HSE06@PBE gives SiSe$_2$ (Ibam) ((100)-plane biaxial strain: -0.75%) a calculated bandgap energy of 2.35 eV. In experiments on unstrained SiSe2 (phase not stated), the band gap is 2.4 eV.
HSEsol predicts that CaHgGeSe$_3$ (P$\bar{6}$) has a calculated bandgap energy of 1.14 eV.
revPBE predicts that YGaAlN$_3$ (P1) has a calculated bandgap energy of 2.46 eV.
PBEsol gives Ba$_2$MnCdO$_4$ (P4/mmm) ((001)-plane biaxial strain: -1.2%) a calculated bandgap energy of 0.00 eV.
rev-vdW-DF2 gives SnCdO$_2$ (Cm) a calculated bandgap energy of 0.76 eV.
HSE06@PBE predicts that cubic KNbO$_3$ ((001)-plane biaxial strain: +1%) has a calculated bandgap energy of 3.36 eV.
HSE06 predicts that SnGe$_2$SiO$_8$ (Pmmm) has a calculated bandgap energy of 3.09 eV.
TPSS predicts that KYSn$_2$O$_6$ (P4/mmm) has a calculated bandgap energy of 1.81 eV.
vdW-DF-C09 gives NbAs$_2$ (C2/m) (applied [010]–[100] shear of +4.5%) a calculated bandgap energy of 0.00 eV. Experimentally, unstrained NbAs2 (C2/m) has a band gap of 0 eV (a metal, no gap).
HSE06@PBE predicts that LaYO3 (Cm) has a calculated bandgap energy of 5.25 eV.
HSE06 gives NiPS$_3$ (C2/m) ((001)-plane biaxial strain: -1%) a calculated bandgap energy of 2.82 eV. Experimentally, unstrained NiPS3 (monoclinic layered, C2/m) has a band gap of 1.8 eV (single crystal, spectroscopic ellipsometry).
PBE predicts that CdZn4Te5 (I-4m2) (+1% uniaxial strain along [001], other dimensions held) has a calculated bandgap energy of 1.20 eV.